Task: estimate the r2SCAN result for Sn2Si4C3Ge3 in Pmm2 (-1% biaxial strain in the (010) plane).
Answer: density of states within about 0.4 eV of the Fermi energy 0.050 states/eV per atom, ΔE vs. the undeformed cell 2.435 meV/atom and average in-plane stress (tensile positive) -2.116 GPa

Q: What does PBEsol give for SrCaBi6 in Cmmm (P4/mmm order)?
A: The density of states within about 0.4 eV of the Fermi energy is 0.501 states/eV per atom.

Task: estimate the PBEsol result for Ag2P2S7 in C2/m, #12.
Answer: density of states within about 0.4 eV of the Fermi energy 0.508 states/eV per atom

Task: estimate the HSE06 result for PdCoFe10 in C2/m, #12 (+1% uniaxial strain parallel to [010]).
Answer: density of states within about 0.4 eV of the Fermi energy 0.356 states/eV per atom, spin polarisation in the vicinity of the Fermi level -41.16 % and maximum site-projected spin moment 3.195 μB

Q: What does BEEF-vdW give for NiSiP2 in Ima2?
A: The density of states within about 0.4 eV of the Fermi energy is 0.483 states/eV per atom.

Task: estimate the r2SCAN result for VMn3Ag3S8 in R-3m, #166.
Answer: density of states within about 0.4 eV of the Fermi energy 0.325 states/eV per atom, spin polarisation in the vicinity of the Fermi level 95.00 % and maximum site-projected spin moment 3.682 μB

Task: estimate the r2SCAN result for Pt3PdLa4Si4 in C2, #5.
Answer: density of states within about 0.4 eV of the Fermi energy 0.605 states/eV per atom

Q: What does PBEsol give for W4VGe3 in I4/mcm, #140 ((001) biaxial strain, ε = +0.75%) (remark: doubtful: the average over energy may be far from the value at the Fermi level itself, and can even change the other way)?
A: The density of states within about 0.4 eV of the Fermi energy is 0.540 states/eV per atom.

Q: What does r2SCAN+SOC give for TaMo3S7Se in Cm?
A: The density of states within about 0.4 eV of the Fermi energy is 0.252 states/eV per atom.

Task: estimate the LDA result for CuNi2Sc3 in P-3m1, #164.
Answer: density of states within about 0.4 eV of the Fermi energy 0.741 states/eV per atom

Task: estimate the PBEsol result for NiRb2F5 in P4/mmm, #123 (AFM, alternating (110) planes).
Answer: density of states within about 0.4 eV of the Fermi energy 0.255 states/eV per atom, maximum site-projected spin moment 0.204 μB and relative energy E_rel (FM-initialized state taken as zero) -3.35 meV per Ni atom

Q: What does HSE06 give for NiPt2Mg in P4/mmm, #123 (without spin polarization)?
A: The density of states within about 0.4 eV of the Fermi energy is 0.697 states/eV per atom.

Task: estimate the PBEsol result for Ni3Ti-type Pt3Ti ((0001) biaxial strain, ε = -1%) (remark: doubtful: the average over energy may be far from the value at the Fermi level itself, and can even change the other way).
Answer: density of states within about 0.4 eV of the Fermi energy 0.555 states/eV per atom

Task: estimate the optB88-vdW result for C14 YOs2 in P63/mmc.
Answer: density of states within about 0.4 eV of the Fermi energy 0.955 states/eV per atom

Q: What does r2SCAN give for L12 PtNi3 in Pm-3m (spins ferromagnetic)?
A: The density of states within about 0.4 eV of the Fermi energy is 1.161 states/eV per atom, the spin polarisation in the vicinity of the Fermi level is -70.89 % and the maximum site-projected spin moment is 0.852 μB.

Q: What does PBEsol give for PbSnPd6In4 in C2/m, #12 ((100) biaxial strain, ε = +1%)?
A: The density of states within about 0.4 eV of the Fermi energy is 0.322 states/eV per atom, the ΔE vs. the undeformed cell is 1.788 meV/atom and the average in-plane stress (tensile positive) is 1.603 GPa.

Task: estimate the r2SCAN result for Al6Zn4TiHf in I-42m, #121.
Answer: density of states within about 0.4 eV of the Fermi energy 0.394 states/eV per atom

Q: What does rMS-RPBEl give for CoSr2O3Cl in P4/nmm, #129 (FM ordering)?
A: The density of states within about 0.4 eV of the Fermi energy is 0.390 states/eV per atom, the spin polarisation in the vicinity of the Fermi level is 3.24 % and the maximum site-projected spin moment is 1.668 μB.
Experiment gives CoSr2O3Cl (P4/nmm) an ordered moment of 2.82 μB (for Co, at 3 K, by neutron diffraction, on a powder).

Q: What does BEEF-vdW give for TaMoRu2Ni2Si6 in Cm?
A: The density of states within about 0.4 eV of the Fermi energy is 0.449 states/eV per atom.

Task: estimate the TASK result for HgPbTe2 in C2/m, #12.
Answer: density of states within about 0.4 eV of the Fermi energy 0.273 states/eV per atom

Task: estimate the TM result for WMoRb2Cl12 in R-3m, #166 (remark: doubtful: the average over energy may be far from the value at the Fermi level itself, and can even change the other way).
Answer: density of states within about 0.4 eV of the Fermi energy 0.492 states/eV per atom

Q: What does r2SCAN give for Hg3Pb3S2Te4 in P4mm, #99?
A: The density of states within about 0.4 eV of the Fermi energy is 0.404 states/eV per atom.

Task: estimate the PBEsol result for FeLaMg2Ba in P4/mmm, #123 (Pmmm atomic arrangement).
Answer: density of states within about 0.4 eV of the Fermi energy 0.894 states/eV per atom and E − E(P4/mmm ordering) -0.003 meV/atom

Q: What does PBEsol give for Co4HfSc3 in Pmmm, #47 (without spin polarization)?
A: The density of states within about 0.4 eV of the Fermi energy is 0.683 states/eV per atom and the energy relative to the ferromagnetically initialized state is 8.74 meV per Co atom.